At the rev-vdW-DF2 level, BaHfP2 (R-3m, no. 166) shows a calculated band gap of 0.00 eV.
According to MS-PBEl, Ba2Pt3AgSn4 (P-4m2, no. 115) has an average volume per atom of 24.5 Å^3/atom.
According to optB88-vdW, PbGe3Te4 (Pm-3m, no. 221) (remark: doubtful: it includes the strain energy of another functional's geometry) has an E_form of -0.15 eV atom⁻¹.
According to r2SCAN meta-GGA, Pb9SnBi2 (P4/mmm, no. 123) (lattice parameters set to In9SnBi2 values) (remark: doubtful: the k-mesh, or the interpolation on it, may be too coarse) has a DOS near E_F (about ±0.4 eV) of 0.439 states/eV per atom.
At the DFT-LDA level, AlB2-type CrB2 (P6/mmm) shows a DOS near E_F (about ±0.2 eV) of 0.878 states/eV per atom, a mean Fermi velocity ⟨v_F⟩ of 2.825 10⁵ m/s, a spin polarization near the Fermi level of 32.55 % and a maximum site-projected spin moment of 0.276 μB. As measured, CrB2 (P6/mmm) has an ordered moment of 0.5 μB (hexagonal C32 (AlB2-type), single crystal, for Cr, neutron scattering).
According to r2SCAN meta-GGA, TaAsTe (P4/nmm) (on the lattice of TaAsSe) has a DOS near E_F (about ±0.2 eV) of 0.679 states/eV per atom.
At the TASK level, silicon monotelluride (Cmc2_1, no. 36) (+1.5% strain along [001], no Poisson relaxation) (remark: doubtful) shows an electron effective mass m* of 0.54 m_0.
According to DFT-LDA, CaZn2O3 (P3m1, no. 156) (under 6 GPa pressure) (remark: doubtful) has a hole effective mass m_h* harmonically averaged over directions of 1.156 m_0.
According to vdW-DF-cx, Li2NiIn (F-43m) has a compression modulus of 62 GPa.
According to HSE03, Zn4ScAlO7 (P6_3/mmc, no. 194) has a calculated smallest valence-to-conduction band gap at the same k-point of 3.404 eV.
According to r2SCAN meta-GGA, Zr2Ti4GeAs2 (Amm2) (at 3 GPa) has a longest Ti–neighbour distance in the first coordination sphere of 3.159 angstrom and a change in cell volume of -2.136 %.
At the r2SCAN meta-GGA level, Cd5S4Se (R3m, no. 160) ((0001)-plane biaxial strain: -1%) shows a unit-cell parameter a of 4.153 angstrom, a lattice constant c of 51.89 angstrom, a ρ of 4.945 g/cc, an average distance from each atom to its closest neighbor of 2.550 angstrom, a smallest first-neighbour distance of sulfur of 2.536 angstrom and a longest S–neighbour distance in the first coordination sphere of 2.547 angstrom.